| formula | case | experimental value | theory | average volume per atom [Å^3/atom] |
|---|---|---|---|---|
| B2 GaRu | 6 GPa | GaRu (Pm-3m) at ambient pressure: volume 13.64 Å³/atom (diffraction) | DFT-r2SCAN | 13.1 |